How well do first-principles methods describe RbMo3Se3 (P63/m)?

Lattice constant a: calculated: DFT (r2SCAN) 9.424 Å | measured: 9.243 Å
Lattice constant c: calculated: DFT (r2SCAN) 4.495 Å | measured: 4.48 Å; 4.49 Å; 4.487 Å (hexagonal quasi-1D chain structure, X-ray diffraction); 4.483 Å